AlMn2Si [P4/mmm]; HSE06; N(E) within ~0.2 eV of E_F: 0.292 states/eV per atom; spin polarization ratio near the Fermi energy: -76.51 %; c44: 59.00 GPa
SnAlTiPbO6 [Pm]; BLYP; N(E) within ~0.4 eV of E_F: 0.230 states/eV per atom
Sc2MgSe4 [R-3m]; vdW-DF3-opt2; lowest q = 0 optical phonon frequency ν_opt (minus sign if imaginary): 20.05 cm^-1
Mg2GeO4 [Cmc2_1], at 5 GPa; r2SCAN; lowest q = 0 optical phonon frequency ν_opt (minus sign if imaginary): 74.40 cm^-1; average electronic part of the relative permittivity: 3.365; static refractive index n(0) averaged over directions: 1.834 [experimental value: Mg2GeO4 (Fd-3m) at ambient pressure: refractive index 1.769 (powder, at 589 nm, grain immersion in white light)]
Zn3Be3S5Se [P3m1]; r2SCAN (remark: without LO-TO splitting); highest-frequency Γ mode without LO–TO splitting: 628 cm^-1
Cu2Ta [P6/mmm]; MACE-MPA-0 (machine-learned potential); volume: 13.9 Å³/atom
HgPbO3 [R3c]; LDA; arithmetic mean of the Voigt and Reuss shear moduli: 42.65 GPa; E_VRH: 115.7 GPa; c11: 239.7 GPa; c12: 144.8 GPa; c13: 99.19 GPa; c33: 134.6 GPa
Cd2HgZnS4 [P3m1]; r2SCAN; effective mass of electrons: 0.13 m_0
Mg2Pb5S5Se2 [R3m]; PBEsol; lowest q = 0 optical phonon frequency ν_opt (minus sign if imaginary): 28.32 cm^-1; lattice thermal conductivity at 300 K, averaged over x, y and z: 1.110 W/m-K; phonon thermal conductivity κ_ph in the plane normal to c at 300 K: 1.169 W/m-K; κ_L along the c axis at 300 K: 0.991 W/m-K; mean κ_lat of the monoisotopic crystal at T = 300 K: 1.111 W/m-K
InAlPtBa [Cm]; PBEsol; calculated VBM–CBM gap: 0.00 eV
AlNiPt2 [P4/mmm]; PBEsol+DMFT; maximum long-time d-shell magnetic moment in the paramagnetic phase: 0.311 Bohr magnetons; largest instantaneous d-electron local moment: 1.036 Bohr magnetons; effective mass enhancement: 1.683
Al4PtSi [R-3m]; revTPSS; N(E) within ~0.2 eV of E_F: 0.299 states/eV per atom
Bi2Au2K3Cs [Pm]; r2SCAN; Bi–neighbour distance averaged over the 2 closest atoms: 2.746 angstrom
Ca2SrBaSb2O [I4mm]; WC; effective mass of electrons: 0.16 m_0
γ′-Ni3Al [Pm-3m], -1% uniaxial strain along [001]; LDA+SOC; magnetic moment: 0.14 Bohr magnetons per atom [experimental value: unstrained Ni3Al (Pm-3m): saturation moment per atom 0.0563 μB (magnetization measurement)]
Ti3Pt [Pm-3n], +1.5% shear strain between [001] and [110]; BLYP; N(E) within ~0.2 eV of E_F: 1.386 states/eV per atom; strain energy: 0.410 meV per atom; shear component of the stress tensor: 0.582 GPa
Al2W2S5O3 [P1]; PET-OMAD-S (machine-learned potential); polycrystalline shear wave velocity: 3.159 km s⁻¹; Debye temperature (elastic): 421.6 K
Al3PtWTi [Amm2]; GAM; volume: 15.0 Å³/atom
Ga4NAs3 [Amm2]; PBEsol; volume: 19.5 Å³/atom
α-Zr [P63/mmc], +1.5% shear strain between [11-20] and [0001]; r2SCAN; bulk resistivity at room temperature: 43.0 μΩ cm [experimental value: unstrained Zr (α, P63/mmc): resistivity 41 μΩ cm (293 K)]
Y2ZrAl6 [P6/mmm], on the lattice of Sc2ZrAl6; HISS; N(E) within ~0.2 eV of E_F: 0.242 states/eV per atom
Mo2WS2Se4 [Cm], +2.4% uniaxial strain along [010]; HISS+SOC; calculated smallest direct gap: 1.665 eV
AlMn [Pm-3m], -1.6% biaxial strain in the (110) plane; r²SCAN+SOC; magnetic moment: 1.60 Bohr magnetons per atom
PtBaSe [P6_3/mmc]; PET-OMAD-S (machine-learned potential) (remark: without LO-TO splitting); highest-frequency Γ mode without LO–TO splitting: 147 cm^-1